La$_2$O$_2$Sn in I4/mmm by GGA-PBEsol → atomic volume 23.1 Å³/atom
Sc2CoNiZn2 in Pmna by GGA-PBEsol → E$_f$ -0.39 eV/atom
double perovskite Ba$_2$MnO$_6$W by GGA-PBEsol (remark: not the ground state) → ν$_H$ 0.290, longitudinal sound speed in the polycrystalline material 5.188 km s⁻¹, polycrystalline transverse sound velocity 2.822 km s⁻¹, Debye temperature Θ$_D$ from the average sound velocity 393.3 K
ordered Hf$_{0.5}$Zr$_{0.5}$Se$_5$ in Amm2, -2.4% biaxial strain in the (001) plane by HSE06+D3(BJ) → atomic volume 23.5 Å³/atom
ordered Ti$_{0.5}$Zr$_{0.5}$N in P$\bar{6}$m2 by MS-PBEl → E$_f$ -1.56 eV/atom
CaY$_3$Zn$_8$ in R3m by GGA-PBEsol → atomic volume 18.4 Å³/atom
PtS$_4$V in Cm, spins parallel by rev-vdW-DF2 → atomic volume 18.6 Å³/atom
CuO$_7$Y$_4$ in C2/m by DFT-LDA → electronic density of states near the Fermi level (within about 0.4 eV) 0.065 states/eV per atom
NiAs-type MgSe in P6$_3$/mmc by r²SCAN → Voigt–Reuss–Hill shear modulus 37.60 GPa, Hill-averaged Young's modulus 94.89 GPa, single-crystal elastic constant C11 121.0 GPa, single-crystal elastic constant C12 47.40 GPa, single-crystal elastic constant C13 27.70 GPa
Si in C2/m, +3.6% biaxial strain in the (010) plane, other dimensions held by PET-MAD-S 1.6 (machine-learned potential) (remark: without LO-TO splitting) → maximum zone-center phonon frequency (no LO-TO splitting) 490 cm^-1 [experimental value: unstrained Si (diamond, Fd-3m): highest zone-centre phonon 519.5 cm⁻¹ (Raman)]
Ag$_3$Cu$_3$Sn$_2$ in R3m, at 6 GPa by r²SCAN → electronic density of states near the Fermi level (within about 0.2 eV) 0.205 states/eV per atom
Na$_3$O$_4$Re in Imm2 by MACE-MPA-0+D3(BJ) (machine-learned potential) → E$_f$ -1.68 eV/atom
HgPt$_2$Sc in P4/mmm by LAK → atomic volume 18.3 Å³/atom
NiAs-type TiTe in P63/mmc, at 1.5 GPa by N12 → atomic volume 19.4 Å³/atom [experimental value: TiTe (P63/mmc) at ambient pressure: volume 20.34 Å³/atom (diffraction)]
ordered Mg$_{0.5}$Zn$_{1.5}$La in P4/mmm, +1.5% shear strain between [110] and [001] by r²SCAN → average nearest-neighbor distance ⟨d$_{NN}$⟩ 3.037 Å, smallest first-neighbour distance of magnesium 2.870 Å, distance from Mg to its farthest first-shell neighbor 2.912 Å
Mn4GaAl3 in Pmmm, no spin by GGA-PBEsol → atomic volume 12.0 Å³/atom